Computed values

C7H8S [P21] by rVV10 → volume 10.2 Å^3/atom
As1 Li5 O5 [C2/m] by DFT-PBEsol → volume 8.7 Å^3/atom
Mo5 S6 [P-31c] by PET-OMat-S (machine-learned potential) → volume 15.5 Å^3/atom
Ca4 Ge1 S3 Te2 [C2], -1.6% strain applied along the [100] axis by DFT-HSE06 → volume 26.5 Å^3/atom
Si1 V1 [P213] by DFT (LDA) → volume 12.7 Å^3/atom
Ga2Al3O8 [C2/m] by DFT-r2SCAN → volume 9.7 Å^3/atom
Ge2 Hf2 Nb1 [P4/mbm] by PET-OMat-S (machine-learned potential) → volume 18.2 Å^3/atom
Cd5 S6 Se1 Zn2 [R3m], -1% strain applied along the [0001] axis by DFT-PBEsol → volume 23.5 Å^3/atom
Pb5 Se7 Sn1 Zn1 [R3m], at 3 GPa by DFT-r2SCAN → volume 26.2 Å^3/atom
Cd2 Pb2 S3 Te1 [P4mm] by MACE-MPA-0 (machine-learned potential) → volume 27.7 Å^3/atom
Ba1 Ca1 Pt1 [P4/nmm] by DFT-r2SCAN → volume 31.4 Å^3/atom
Co1 Ge3 La1 [I4mm] by DFT (LDA) → volume 17.7 Å^3/atom [expt.: volume 18.67 Å³/atom (diffraction)]
B2 Ba2 Cd1 O6 [R-3m] by MACE-MPA-0 (machine-learned potential) → volume 14.2 Å^3/atom
Nb1 Ta1 [P4/nmm] by DFT-PBEsol → volume 17.6 Å^3/atom
Cr2 Mo1 N2 Nb1 [P4mm], -1% equibiaxial strain in (001) by DFT-r2SCAN → volume 10.7 Å^3/atom
Pd4 Pt1 Se1 [C2/m] by DFT-PBEsol → volume 15.0 Å^3/atom